First-principles data

DFT-LDA predicts that Fe7Co2Al3 (Immm) (Immm order with 67% unlike pairs) has a magnetic moment of 1.33 μB per atom.
HSE06 hybrid DFT predicts that Pb7SnS6Se2 (C2/m) (-1.5% biaxial strain in the (100) plane) has a volume of 26.6 Å^3/atom.
r2SCAN meta-GGA gives Cd₃BeSe₄ (R3m) a stiffness matrix element C13 of 40.20 GPa, a stiffness matrix element C33 of 109.1 GPa, a stiffness matrix element C44 of 14.73 GPa, an isotropic Poisson ratio (VRH) of 0.367, a polycrystalline longitudinal sound velocity of 3.771 km/s and a transverse elastic wave velocity in the polycrystal of 1.728 km/s.
PET-MAD-S 1.6+D3(BJ) (machine-learned potential) predicts that Mg4ZnHgAs4 (P3m1) (-3% uniaxial strain along [0001]) has an E(ε) − E(0) of 5.617 meV atom⁻¹ and a σ (uniaxial, tension positive) of -2.925 GPa.
GGA-PBEsol predicts that ScMnGe (I4/mmm) has an average DOS within approximately ±0.2 eV of the Fermi level of 0.889 states/eV per atom, a spin polarization ratio near the Fermi energy of -32.03 %, a modulus of rigidity (Hill average) of 67.41 GPa, an E_VRH of 169.1 GPa, a maximum site-projected spin moment of 1.887 Bohr magnetons and an E − E(P6̄2m) of 30.85 meV atom⁻¹.
r2SCAN meta-GGA gives CdSr₂MnO₅ (Immm) (remark: not the ground state) a volume of 13.5 Å^3/atom.
HSE06 hybrid DFT gives sodium thiophosphate (Pmn2₁) a volume of 26.0 Å^3/atom. Experiment gives Na3PS4 (P-421c) a volume of 21.44 Å³/atom (300 K, diffraction).
Stillinger-Weber (force field) predicts that HgZn₄S₃Se₂ (Imm2) has a volume of 22.1 Å^3/atom.
DFT-LDA gives SbSO (I4/mmm) a formation energy of -1.06 eV atom⁻¹.
GGA-PBEsol gives BaPtHgGa2 (I-4m2) a formation energy of -0.51 eV atom⁻¹.
mBEEF gives Sb₃NbO₇ (C222₁) a CBM effective mass of 0.59 m₀.
HSE06 hybrid DFT predicts that TaW₃Mo₄Ru₄Pt₄ (Immm) (-4.5% biaxial strain in the (001) plane, other dimensions held) has a computed band-gap energy of 0.00 eV.
PET-MAD-S 1.6+D3(BJ) (machine-learned potential) predicts that SnPt₂Se₆ (C2/m) (+1% uniaxial strain along [010]) has a volume of 23.5 Å^3/atom.
r2SCAN meta-GGA gives La2NiPtGa4Al8 (I4/mmm) a mass per unit volume of 5.790 g cm⁻³, a ⟨d_NN⟩ of 2.556 Å, an a of 6.000 Å, a c-axis lattice parameter of 16.35 Å and an average of the 8 shortest interatomic distances from the Ni site of 2.460 Å.
PBEsol+D3(BJ)-ATM predicts that 1T-niobium ditelluride (-2.4% uniaxial strain along [11-20]) has a volume of 23.5 Å^3/atom. In the lab, unstrained NbTe2 (C2/m) shows a volume of 26.20 Å³/atom (diffraction).
DD-r2SCANH gives lanthanum hafnate (C2/m) a computed smallest valence-to-conduction band gap at the same k-point of 6.914 eV.
vdW-DF2 gives ZnIn₂GeN₄ (I4̄2m) a bulk modulus K of 115 GPa.
r2SCAN+D3(BJ) gives N₂S₇ (P1̄) a mass per unit volume of 2.208 g cm⁻³, a ⟨d_NN⟩ of 1.758 Å, an a of 6.064 Å, a cell length b of 6.172 Å, a c-axis lattice parameter of 10.17 Å and an average of the 4 shortest interatomic distances from the N site of 2.037 Å.
GGA-PBEsol gives Al₅BNP₃As₂ (Pm) a volume of 17.6 Å^3/atom.
PBEsol+DMFT gives CaNb2O5 (Pmmn) a largest long-lived d-shell local moment in the paramagnetic state of 0.000 Bohr magnetons and an instantaneous d-shell moment (maximum over sites) of 1.460 Bohr magnetons.
GGA-PBEsol gives NaPuCO5 (P63/mmc) (+3.6% biaxial strain in the (11-20) plane, other dimensions held) a ⟨d_NN⟩ of 1.683 Å, a shortest Na nearest-neighbour distance of 2.912 Å and a largest Na–ligand distance in the first coordination shell of 3.099 Å.
MS-PBEl predicts that vanadium disulfide (Fd3̄m) has a volume of 18.1 Å^3/atom.
HSE06 hybrid DFT gives aluminum telluride (I4₁md) a bulk modulus K of 20 GPa.
GGA-PBEsol gives Rh₃Co (Pm3̄m) (+1.5% uniaxial strain along [110]) an average DOS within approximately ±0.2 eV of the Fermi level of 1.518 states/eV per atom, an average Fermi velocity of 3.338 10⁵ m/s, a spin polarization ratio near the Fermi energy of 0.19 %, a maximum site-projected spin moment of 1.805 Bohr magnetons, a MAE per atom (> 0 for easy axis) of -0.002 meV atom⁻¹ and a uniaxial magnetocrystalline anisotropy constant K_u (positive for easy axis) of -0.025 MJ/m³.